DFT results

Within PET-OMat-S (machine-learned potential), Hf₃Zr₂N₅ (R3̄m) (-3% uniaxial strain along [010]) is found to have a strain energy of 10.73 meV per atom and a uniaxial stress σ (positive in tension) of -10.05 GPa.
CoGa2O4 (Fd-3m) was studied in r2SCAN (remark: not the ground state), where its magnetic moment equals 0.43 μB/atom.
Within PBE, Ge₂SSe₃ (C2) (+2% biaxial strain in the (100) plane) is found to have a computed smallest direct gap of 1.868 eV.
dimagnesium silicate (P3̄m1) (-3% biaxial strain in the (10-10) plane) was studied in PBEsol, where its min. optical phonon freq. at Γ (imag. as negative) equals 144.1 1/cm.
Within LDA, Ce2SnS5 (Pbam) is found to have a maximum local spin moment of 0.619 Bohr magnetons. When it is measured, the ordered moment is 1.15 μB (for Ce, in the basal plane, 1.8 K, SQUID magnetometry).
Mn3AuZn2 (Cmmm) (+1.6% uniaxial strain along [001]) was studied in PBEsol, where its a-axis lattice constant equals 3.811 Å, its b lattice parameter equals 11.50 Å, its unit-cell edge length c equals 3.789 Å, its density equals 9.852 g/cm3, its mean nearest-neighbour distance equals 2.659 Å and its minimum distance from Au to its nearest neighbors equals 2.687 Å.
Cd5Ge3H (I4/mcm) was studied in PET-OMAD-S (machine-learned potential), where its volume per atom equals 19.2 Å3/atom.
Within MACE-MPA-0 (machine-learned potential), TiNb3Ru8 (P-4m2) is found to have a min. optical phonon freq. at Γ (imag. as negative) of -72.70 1/cm.
RuCoPd₂Si₈ (P2/m) (at 2.5 GPa) was studied in WC, where its volume per atom equals 14.7 Å3/atom.
Within PBEsol, Ga₃Al₂PSb₄ (Imm2) (remark: doubtful: the gap is so narrow that the bands may be inverted) is found to have a me* of 0.04 m0.
Within GLLB-SC, Si₂GeO₆ (C2) (-1.5% uniaxial strain along [100]) (remark: doubtful) is found to have a directionally averaged hole effective mass (harmonic mean) of 4.631 m0.
Within rSCAN, CrSi2 (P6422) (-1.2% uniaxial strain along [0001]) is found to have a directionally averaged hole effective mass (harmonic mean) of 1.140 m0, a strain energy of 2.206 meV per atom and a uniaxial stress σ (positive in tension) of -4.878 GPa. Experimentally, unstrained CrSi2 (C40, P6222) has a hole mass of 5 m_e (density-of-states, approximate).
Ga₈TeSe₇ (P3m1) was studied in vdW-DF-C09, where its directionally averaged hole effective mass (harmonic mean) equals 0.271 m0.
Within PBEsol, ScCo₄Si (P6̄m2) (+2.4% biaxial strain in the (0001) plane) is found to have a magnetic moment of 0.67 μB/atom.
calcite-type magnesium carbonate (+3% biaxial strain in the (0001) plane, other dimensions held) was studied in PBE, where its static relative permittivity equals 8.3. When unstrained MgCO3 (R-3c) is measured, the static permittivity is 6.61 (powder, coaxial line at 900 MHz).
Within PBEsol, K₂TeCl₃Br₃ (R3m) is found to have a heat of formation of -1.24 eV per atom.